Simulation summary

formula, space group, system, theory, remark, result, experimental value
barium terbium gallium selenide Ba2TbGaSe5, #36, -, hybrid DFT (HSE06), 4f levels left out, calculated energy band gap 1.9 eV, -
HfNi3 intermetallic, #139, -, DFT (r2SCAN), -, spin polarization P of the electric current (P < 0 for minority spin) 0.00 %; lowest Drude plasma frequency in any crystal direction 1.75 eV; free-carrier plasma frequency along the direction where it is highest 3.42 eV; resistivity–MFP product 26.5 10⁻¹⁶ Ω m²; resistivity–mean free path product along the most favorable axis 20.7 10⁻¹⁶ Ω m²; ρ0λ along the worst transport axis 60.3 10⁻¹⁶ Ω m², -
K2Nb6P3S6, #189, -, DFT (r2SCAN), -, shear modulus μ 47 GPa; tensile modulus 118 GPa, -
Sc5Hf2Ta3Os10 intermetallic, #166, -, DFT (r2SCAN), -, crystal density 15.40 g/cm3; energy relative to competing phases -1 meV atom⁻¹; E_coh 7.52 eV per atom; DOS at the Fermi level 0.22 per eV per atom, -
beryllium aluminum tantalum oxide BeAl7Ta16O48, #65, -, r2SCANh, the magnetic order is undecided, magnetic moment 0.0 μB/atom, -
lithium vanadium sulfide Li2VS2, #164, -, r2SCAN+rVV10, -, shear modulus μ 44 GPa; tensile modulus 107 GPa, -
V2O5, Fdd2, -, DFT (PBEsol), -, atomic volume 21 Å³ per atom, V2O5 (Pmmn): volume 12.91 Å³/atom (diffraction)
Ca3HfP2Se2(01-18) surface, #166, slab: large, the study of adsorption in HSE06 (starting from r2SCAN+rVV10's structures), -, CO adsorption energy (HSE06) -0.68 eV, -